rVV10 run on BaCaRuInO6 (F-43m) (remark: not the ground state) finished: volume = 13.8 Å³/atom
rVV10 run on Xe (Im-3m), P = 4.5 GPa finished: volume = 41.0 Å³/atom
r²SCAN run on In4SnSe8 (R3m) finished: volume = 27.4 Å³/atom
r²SCAN run on MgZrIrCo (P-43m) finished: volume = 16.0 Å³/atom
r²SCAN run on BaCaCu8Sb4 (C2/m) finished: volume = 20.2 Å³/atom
SevenNet-l3i5 (machine-learned potential) run on CdGeP2 (P-4m2) finished: volume = 23.1 Å³/atom [lab value: CdGeP2 (I-42d): volume 22.15 Å³/atom (diffraction)]
HSE06+D3 run on C6H4N2O (P2_1/c), P = 2 GPa finished: volume = 9.4 Å³/atom [lab value: C6H4N2O (P21/c) at ambient pressure: volume 10.66 Å³/atom (295 K, diffraction)]
LAK run on L12 Pt3Al finished: volume = 15.1 Å³/atom
r²SCAN run on Y4Ir3Au (P4/mmm), P = 3 GPa finished: volume = 20.3 Å³/atom
PBEsol run on Ni3Ag6InSb (Cm), ε_[010] = -1%, uniaxial finished: volume = 15.7 Å³/atom
r²SCAN run on Ca2TiO4 (I4/mmm) (remark: doubtful: two programs disagree under PBEsol) finished: volume = 12.5 Å³/atom
MACE-MPA-0 (machine-learned potential) run on PbCdSn4S6 (P2/m), P = 2 GPa finished: volume = 23.9 Å³/atom